Simulation summary

Calculations on C₂Cl₄N₃P (space group Cmcm, #63) (P = 1.5 GPa) with GW (G0W0@PBEsol) yield a calculated direct band gap of 5.760 eV.
With LDA+U, we obtain for Ti₄Bi₂NaTlO₁₂ (space group Amm2, #38) a calculated direct band gap of 2.059 eV.
Calculations on Si₂HCl₅ (space group P2₁/c, #14) (uniaxial [001] strain of +1.2%) with HSE06+D3 yield a calculated direct band gap of 6.194 eV.
Calculations on Pb4SnSe2Te3 (space group R3m) (at 1 GPa) with r2SCAN yield a calculated direct band gap of 0.566 eV.
Calculations on dolomite MgCaC₂O₆ (uniaxial [112̄0] strain of +0.8%) with HSE06 yield a calculated direct band gap of 7.678 eV.
With sX-LDA, we obtain for Ag₂CaBaAs₂ (space group P3̄m1, #164) a calculated direct band gap of 0.285 eV.
With PBE0@PBE, we obtain for α-Li₃Sb (+3.6% isotropic strain within the (0001) plane) a calculated direct band gap of 2.990 eV. In experiments on Li3Sb (Fm-3m), the smallest direct gap is 3.1 eV (film, optical).
With DD-RSH-CAM, we obtain for Si₂H₄O₂SSe (space group Pc, #7) a calculated direct band gap of 5.844 eV.
With HSE06, we obtain for Ga₃In₃NP₄As (space group P1, #1) (+0.75% isotropic strain within the (010) plane) a calculated direct band gap of 0.961 eV, an energy difference ΔE with respect to the unstrained lattice of 1.193 meV/atom and a mean in-plane normal stress in the tension-positive convention of 1.183 GPa.
With HSE12, we obtain for 3R-MoSe2 (space group R3m) a calculated direct band gap of 2.190 eV. When MoSe2 (P63/mmc) is measured, the smallest direct gap is 1.47 eV (single crystal, optical absorption).
With r2SCAN, we obtain for BaCuBiS3 (space group P21/m) a calculated direct band gap of 1.167 eV.
Calculations on In₂B₂PAs₃ (space group Cm, #8) (-1.5% isotropic strain within the (010) plane) with r²SCAN+rVV10 (remark: doubtful: the gap is so narrow that the bands may be crossed or inverted) yield a calculated direct band gap of 0.058 eV.
With HSE06+D3(BJ), we obtain for C₆H₂₂Br₄N₂Sn (space group P1̄, #2) (P = 2 GPa) a calculated direct band gap of 5.332 eV.
With HSE06+D3, we obtain for C₇H₃ClN₂O₂ (space group P1̄, #2) a calculated direct band gap of 3.922 eV.
With B3PW91, we obtain for InN (space group P4₂/mnm, #136) (-1.5% isotropic strain within the (001) plane) a calculated direct band gap of 1.139 eV. As measured, unstrained InN (wurtzite, P63mc) has a band gap of 0.7 eV (298 K, approximate).
With r²SCANh, we obtain for Be2SnGeSb4 (space group I-4) a calculated direct band gap of 0.865 eV.